{"formula": "Cd3Ga3As3SeS2", "sg": "Cm", "xc": "HSE06", "computed band-gap energy [eV]": 1.22}
{"formula": "monoclinic Cs2K3NaH4F2", "sg": "C2, No. 5", "xc": "DSH", "computed band-gap energy [eV]": 6.24}
{"formula": "A15 vanadium-gallium", "sg": "Pm-3n, No. 223", "xc": "vdW-DF3-opt1", "computed band-gap energy [eV]": 0.00, "expt.": "band gap = 0 eV (β, Cr3Si type, a metal, no gap)"}
{"formula": "tetragonal Na2InGaS4", "sg": "I-4, No. 82", "xc": "SCAN0", "computed band-gap energy [eV]": 4.31}
{"formula": "tetragonal Pt2AgZn", "sg": "P4/mmm, No. 123", "case": "P = 6 GPa", "xc": "HISS", "computed band-gap energy [eV]": 0.00}
{"formula": "rhombohedral Y2NO", "sg": "R-3m, No. 166", "case": "same cell size and shape as Sc2NO", "xc": "HSE06", "computed band-gap energy [eV]": 0.00}
{"formula": "RbC2N2Br", "sg": "C2/m", "case": "-2.25% biaxial strain in the (001) plane", "xc": "evGW@r²SCAN", "computed band-gap energy [eV]": 9.20}
{"formula": "orthorhombic GeTiO4", "sg": "Pmc21, No. 26", "xc": "SCAN0", "computed band-gap energy [eV]": 5.63}
{"formula": "monoclinic BiBr3 (bismuth tribromide)", "sg": "C2/m, No. 12", "case": "+1% biaxial (001) strain at constant perpendicular cell length", "xc": "HSE06", "computed band-gap energy [eV]": 3.49}
{"formula": "tetragonal IrWO5", "sg": "I4mm, No. 107", "xc": "r²SCAN+SOC", "computed band-gap energy [eV]": 0.00}
{"formula": "Ti2Pt", "sg": "I4/mmm", "xc": "r²SCAN+rVV10", "computed band-gap energy [eV]": 0.00}
{"formula": "trigonal Ti3S2Se4", "sg": "P-3m1, No. 164", "xc": "HSE06+D3(BJ)", "computed band-gap energy [eV]": 0.00}
{"formula": "tetragonal Au5Cu", "sg": "P4/mmm, No. 123", "xc": "optB88-vdW", "computed band-gap energy [eV]": 0.00}
{"formula": "K2Li4LaAcAs4", "sg": "C2/m", "case": "-0.5% biaxial strain in the (001) plane", "xc": "HISS+SOC", "computed band-gap energy [eV]": 1.59}
{"formula": "rhombohedral MgMnC2O6", "sg": "R-3, No. 148", "case": "-1% (10-10) biaxial strain", "xc": "r²SCAN+rVV10", "computed band-gap energy [eV]": 3.53}
{"formula": "tetragonal Cs2Ca2AsSb", "sg": "P4mm, No. 99", "xc": "HSE06", "computed band-gap energy [eV]": 2.19}
{"formula": "tetragonal Rb2In2PbSn", "sg": "P4mm, No. 99", "case": "[001], [110] shear strain component = +5.4%", "xc": "HSE06", "computed band-gap energy [eV]": 0.00}
{"formula": "Ga2Al3N5", "sg": "R3m", "xc": "r²SCAN", "computed band-gap energy [eV]": 3.39, "expt.": "Al0.6Ga0.4N (alloy, wurtzite, P63mc): band gap = 4.72 eV (film, 295 K, optical transmission)"}
{"formula": "rhombohedral ThCdNAs", "sg": "R-3m, No. 166", "case": "+1.5% [11-20] uniaxial strain", "xc": "HSE06", "computed band-gap energy [eV]": 1.06}
{"formula": "gamma-InSe", "sg": "R3m", "xc": "r²SCAN+D4", "computed band-gap energy [eV]": 0.83, "expt.": "band gap = 1.32 eV (rhombohedral, indirect)"}
{"formula": "cubic Li3SbSe4", "sg": "P-43m, No. 215", "xc": "HSE06", "computed band-gap energy [eV]": 2.92}
{"formula": "cubic MnRuNiAl", "sg": "F-43m, No. 216", "xc": "r²SCAN", "computed band-gap energy [eV]": 0.00}
{"formula": "orthorhombic NbCo5", "sg": "Cmmm, No. 65", "case": "same cell size and shape as NbIr5", "xc": "HSE06", "remark": "doubtful: the cell isn't fully relaxed", "computed band-gap energy [eV]": 0.00}
{"formula": "FeCo2PdN", "sg": "P4/mmm", "case": "+1.12% shear strain between [110] and [001]", "xc": "HSE06", "computed band-gap energy [eV]": 0.00}